Simulation summary

calcium zinc oxide (CaZn3O4) (R-3m, No. 166) / DFT-PBEsol / bulk modulus: 165 GPa
intermetallic Sc3Li2Zn (P4/mmm, No. 123) / DFT-r2SCAN / volume: 20.3 Å³/atom
Al3P2As (P-4m2, No. 115), under 2 GPa pressure / PET-OMat-S+D3(BJ) (machine-learned potential) / mean lattice thermal conductivity at 300 K: 36.90 W/(m K) / lattice thermal conductivity across the c axis at 300 K: 42.67 W/(m K) / lattice thermal conductivity along the c axis at 300 K: 25.36 W/(m K) / mean lattice thermal conductivity at 300 K with a single isotope of each element: 36.90 W/(m K)
dicalcium cuprate (Immm, No. 71) / CHGNet 0.3.0 (machine-learned potential) (remark: without LO-TO splitting) / highest zone-center phonon frequency: 600 cm-1; vs experimental value: highest zone-centre phonon = 670 cm⁻¹ (powder, FTIR transmission)
wurtzite cadmium selenide (P63mc, No. 186), -1% biaxial strain parallel to (10-10) / vdW-DF / volume: 30.7 Å³/atom; vs experimental value: unstrained CdSe (P63mc): volume = 28.05 Å³/atom (diffraction)
calcium gallium nitride (CaGaN) (P42/mmc, No. 131) / DFT-HSE06 / volume: 17.0 Å³/atom; vs experimental value: CaGaN (P4/nmm): volume = 16.05 Å³/atom (diffraction)
magnesium cadmium zinc telluride (MgCd2ZnTe4) (Cm, No. 8) / SCAN / mean electron effective mass: 0.11 m_e
W2IrNi (Pmmm) / optPBE-vdW / volume: 14.5 Å³/atom
calcium iridium arsenide (Ca2Ir3As) (R-3m, No. 166) / DFT-PBEsol / volume: 17.4 Å³/atom
CsRbNaIrCl6 (F-43m) / MACE-MPA-0+D3(BJ) (machine-learned potential) / bulk modulus: 26 GPa
intermetallic TaWRu4Ag2 (C2/m, No. 12) / DFT-PBEsol / density of states within about 0.2 eV of the Fermi level: 0.777 states/eV per atom / shear modulus (Hill average): 130.0 GPa / Young's modulus (Hill average): 336.2 GPa / Poisson's ratio (Hill average): 0.293 / longitudinal speed of sound in a polycrystal: 5.647 km/s / transverse speed of sound in a polycrystal: 3.055 km/s
intermetallic SrMgCu2 (R3m, No. 160) / DFT-PBEsol / volume: 22.7 Å³/atom
potassium strontium arsenide (KSrAs) (F-43m, No. 216) / DFT-PBEsol / static dielectric constant: 9.9
intermetallic Pt3Au2Cu (P-3m1, No. 164) / DFT-HSE06 / density of states within about 0.2 eV of the Fermi level: 0.348 states/eV per atom
intermetallic MgLiCuZn (F-43m, No. 216) / DFT-PBEsol / bulk modulus: 56 GPa
germanium disulfide (I-42d, No. 122), +2.4% biaxial strain parallel to (110) / DFT-HSE06 / strain normal to the (110) plane: -2.122 %
AsNO (Cc, No. 9), with the lattice vectors of PNO / B1WC / calculated band gap: 4.00 eV
tantalum zinc silicide (TaZn2Si) (P4/mmm, No. 123) / DFT-r2SCAN / density of states within about 0.2 eV of the Fermi level: 0.447 states/eV per atom / mean Fermi velocity: 6.480 10⁵ m/s / Drude plasma energy (mean over directions): 7.002 eV / Drude plasma energy (in the basal plane): 7.494 eV / Drude plasma energy (along c): 5.897 eV / resistivity times mean free path, ρλ (mean over directions): 8.188 10⁻¹⁶ Ω m²
bismuth antimonide (R3m, No. 160) / r2SCAN-L / volume: 34.8 Å³/atom
Cd2HgSeTe2 (Imm2, No. 44) / HISS / calculated band gap: 1.18 eV
intermetallic Co2ZnSn (Fm-3m, No. 225), +1.6% biaxial strain parallel to (110) / DFT-PBEsol / density of states within about 0.2 eV of the Fermi level: 0.676 states/eV per atom / mean Fermi velocity: 2.972 10⁵ m/s / spin polarisation near the Fermi level: 31.29 % / largest spin moment on one atom: 0.216 μB / energy relative to the unstrained cell: 5.659 meV/atom / mean in-plane stress, positive in tension: 4.310 GPa
Pb2ZnSSe2 (P-3m1) / DFT-r2SCAN (remark: without LO-TO splitting) / highest zone-center phonon frequency: 221 cm-1
yttrium zinc germanide (YZn2Ge) (Amm2, No. 38) / DFT-HSE06 / density of states within about 0.2 eV of the Fermi level: 0.279 states/eV per atom
scandium hafnium tin carbide (Sc2HfSnC) (P4/mmm, No. 123) / DFT-HSE06 (remark: without LO-TO splitting) / highest zone-center phonon frequency: 555 cm-1
lutetium copper oxide (LuCuO2) (P63/mmc, No. 194), (10-10) plane strained biaxially by -1.5%, remaining dimensions unchanged / DFT-r2SCAN (remark: without LO-TO splitting) / highest zone-center phonon frequency: 782 cm-1
ZnGeO3 (Amm2) / CAM-B3LYP / calculated smallest direct gap: 6.511 eV
calcium hafnate (Cmcm, No. 63) / DFT-HSE06 / calculated band gap: 4.74 eV
chalcopyrite magnesium silicon arsenide, -3% biaxial strain parallel to (001) / DFT-HSE06 (remark: without LO-TO splitting) / highest zone-center phonon frequency: 408 cm-1
AuAsS (Pnma, No. 62), with the lattice vectors of CuAsS / DFT-r2SCAN / mean distance to the nearest neighbour: 2.231 Å / mean distance from the Au site to its 4 nearest neighbours: 2.379 Å
Al5P3AsSb (R3m) / PET-MAD-S 1.6 (machine-learned potential) / volume: 22.6 Å³/atom
Y6NbO12 (R-3) / DFT-PBEsol (remark: without LO-TO splitting) / highest zone-center phonon frequency: 724 cm-1
CaGeAs2 (I-42d) / PET-OMat-S+D3(BJ) (machine-learned potential) (remark: doubtful: the cell is unstable against strain in DFT) / elastic constant C11: 117.4 GPa / elastic constant C12: 46.73 GPa / elastic constant C13: 31.83 GPa / elastic constant C33: 32.82 GPa / elastic constant C44: 10.98 GPa